Calculated properties

With DFT-PBEsol, we obtain for Cd2MgO6Zn3 (space group Cm, #8) (+3% axial strain in the [001] direction) an E_strain of 2.939 meV per atom and an applied uniaxial stress (σ > 0 for tension) of 2.531 GPa.
Calculations on a sheet of TiVO4 (-0.75% uniaxial strain in its plane, at right angles to a shortest lattice vector) with DFT-PBEsol yield an in-plane lateral strain of 0.220 %.
With DFT-PBEsol, we obtain for Ga5Al3P4As4 (space group Cm) a density of 4.127 g/cm^3, a mean nearest-neighbour distance of 2.383 Å, a unit-cell parameter a of 17.11 Å, a length of lattice vector b of 3.933 Å, a unit-cell edge length c of 13.04 Å and a cell angle beta (conventional cell) of 128.5 °.
Calculations on GaMgN4ScSn (space group Pm, #6) (under biaxial strain of +3.6% in the (100) plane, other dimensions fixed) with DFT-PBEsol yield a lowest Γ-point phonon frequency excluding acoustic modes (imaginary reported as negative) of 104.8 cm^-1.
With DFT-PBEsol, we obtain for F6PbRb2Sn (space group P4/mmm, #123) an E_form of -2.42 eV/atom.
With DFT (LDA), we obtain for ordered In0.5Ga0.5N (space group P3m1, #156) a calculated electronic band gap of 0.33 eV. In experiments on In0.5Ga0.5N (alloy, wurtzite, P63mc), the band gap is 1.75 eV (film, 295 K, optical absorption).
With PET-OMat-S (machine-learned potential), we obtain for Li2Y (space group Fd-3m, #227) an E_form of 0.11 eV/atom.
Calculations on thallium bismuth telluride (space group R-3m, #166) with HSE06@PBE yield a calculated electronic band gap of 0.69 eV.
Calculations on wurtzite InN (space group P63mc) with PBE0 yield a calculated electronic band gap of 1.21 eV. Measurements on it find a band gap of 0.7 eV (300 K, direct).
With DFT-PBEsol, we obtain for AsIr (space group P63/mmc, #194) a near-Fermi-level density of states (DOS, window half-width ≈ 0.2 eV) of 0.537 states/eV per atom and a Fermi velocity averaged over the Fermi surface of 6.948 10⁵ m/s.
Calculations on wurtzite manganese mononitride with DFT-PBEsol yield a near-Fermi-level density of states (DOS, window half-width ≈ 0.2 eV) of 0.801 states/eV per atom, a Fermi velocity averaged over the Fermi surface of 2.766 10⁵ m/s, an electron spin polarization in an energy window around EF of -42.36 % and a highest spin magnetic moment among all atomic sites of 1.253 μ_B. In experiments on MnN (θ, tetragonally distorted rocksalt, I4/mmm), the ordered moment is 3.3 μB (for Mn, 298 K, neutron powder diffraction).
Calculations on LiNiS2Se2 (space group P2/m, #10) with DFT-PBE yield a cell volume per atom of 18.3 Å3/atom.
Calculations on lanthanum yttrium oxide (space group P3m1, #156) (biaxially strained by -2.4% in the (11-20) plane) with DFT-PBE yield an E_strain of 8.704 meV per atom and an avg. in-plane stress (+ = tension) of -3.769 GPa.
Calculations on B2 CoFe (+2% axial strain in the [111] direction) with PET-OMat-S (machine-learned potential) yield a cell volume per atom of 11.6 Å3/atom. In the lab, unstrained CoFe (Pm-3m) shows a volume of 11.66 Å³/atom (diffraction).
With HSE06@PBE, we obtain for ordered In0.5Ga0.5S (space group P63mc, #186) (with the lattice vectors of InGaSe2) a calculated electronic band gap of 1.16 eV.
With HSE06@PBE, we obtain for a 2D sheet of arsenic triselenide an ionization potential of 5.69 eV.